Calculated properties

NiCoIrSi6 in P3m1, under 4.5 GPa pressure | PBEsol | computed E_g: 0.00 eV
Zr3VO8 in Pm-3m, at 2 GPa | PBEsol | density of states N(E) averaged over approximately E_F ± 0.4 eV: 0.212 states/eV per atom | DOS spin polarization near E_F: 99.78 % | maximum atom-resolved spin moment: 0.915 μB
V3P2Se3 in P-62m | PBEsol | density of states N(E) averaged over approximately E_F ± 0.2 eV: 0.811 states/eV per atom | DOS spin polarization near E_F: 17.32 % | maximum atom-resolved spin moment: 0.628 μB
Tl3AsS3 in R3m, -2% biaxial strain in the (11-20) plane | PBEsol | m_e*: 0.55 mₑ
Al2SeS in R3m, under 1.5 GPa pressure | LDA | m_e*: 0.41 mₑ
Sc2Zn2O5 in P63/mmc | PBE | m_e*: 0.33 mₑ
ZnNSe3 in C2/m, under 1.5 GPa pressure | PBE+D3(BJ) | density of states N(E) averaged over approximately E_F ± 0.2 eV: 0.243 states/eV per atom
alpha-BeCl2 in Ibam, biaxially strained by +2% in the (100) plane | LDA | volume: 20.2 A^3/atom [experiment: unstrained BeCl2 (Ibam): volume 22.58 Å³/atom (diffraction)]
Ge4S2SeTe in Pm, +2% biaxial strain in the (001) plane, other dimensions held | GLLB-SC | m_e*: 0.27 mₑ
TiHfSi4 in Amm2, biaxially strained by +3% in the (001) plane | r²SCAN | density of states N(E) averaged over approximately E_F ± 0.2 eV: 0.265 states/eV per atom
NiPd2Si6 in I4/mmm | PET-OMat-S (machine-learned potential) | volume: 15.3 A^3/atom
PbGeTe2 in R3m | LDA | volume: 28.5 A^3/atom
MgI2 in R-3m, biaxially strained by -2.4% in the (0001) plane | PBE+D4 | strain-induced change in total energy: 7.796 meV per atom | average in-plane normal stress (+ tensile, − compressive): -1.606 GPa
Pb3SeTe2 in P-3m1 | PBEsol (remark: without LO-TO splitting) | highest Γ-point phonon frequency: 130 cm⁻¹
TiVCN in R3m | PBEsol | computed E_g: 0.00 eV
ScAl3O6 in R3, on the lattice of GaAl3O6 | LDA | computed E_g: 5.24 eV